DFT results

[r2SCAN, for the best-conducting or the mean polarisation] Nb3GaN4 (Pm-3m): lowest plasmon energy for the electric field along the most conductive direction or averaged over directions = 3.33 eV
[HSE06] BaPo (Fm-3m): calculated bandgap = 2.10 eV
[r2SCAN] CrNa2O4 (Cmcm): ρ = 2.86 g/cm^3, E_hull (compound itself excluded from the hull) = -134 meV/atom, E_coh = 4.49 eV per atom [experimental value: density = 2.72 g/cm³, cohesive energy = 2950.1 kJ/mol (298 K)]
[r2SCAN] Pd4Na3Ge4 (I-43m): magnetization M = 0.00 μB/atom
[Meep, on r2SCAN] Al2LaSi2 (P-3m1): photomask dense-line image contrast = 91.6 %, mask ΔBF between two pitches = 14.6 nm
[strained cells' stresses (r2SCAN+rVV10)] NbTe4Br (C2/c): longitudinal modulus M passed to AMSET = 39 GPa
[r2SCAN+D4] Ge5Se6 (R-3m): magnetization M = 0.00 μB/atom
[r2SCAN] HgMgTe2 (R3m): r2SCAN electronic dielectric constant = 8.52
[TASK] In3AsP2 (Imm2): calculated Eg,dir^TASK − Eg,fund^TASK = 0.00 eV
[r2SCAN, for the best-conducting or the mean polarisation] OsLaGe3 (I4mm) (remark: above a zero of ε1 at 0.68 eV that is too damped to count): lowest plasmon energy for the electric field along the most conductive direction or averaged over directions = 15.87 eV
[AMSET (on r2SCAN's bands)] ZrGeTe4 (Cmc21): μn (photodiode) = 163.6 cm² V⁻¹ s⁻¹, hole drift mobility in the photodiode = 154.6 cm² V⁻¹ s⁻¹
[r2SCAN+rVV10] MgCdSn2P4 (I-4), (121) surface: specific surface energy = 0.95 J m⁻²
[HSE06] cubic HfPbO3 (Pm-3m): calculated bandgap = 3.50 eV [experimental value: HfPbO3 (perovskite, Pbam): band gap = 3.4 eV (optical measurement)]
[r2SCANh] Ti3PbO7 (P21/m): calculated bandgap = 3.17 eV
[r2SCAN+rVV10] ZnMgS2 (Pna21) (remark: without LO-TO splitting): top zone-centre optical mode = 369 cm^-1
[r2SCAN] LaBaSi2 (Cmcm): bulk elastic modulus = 43 GPa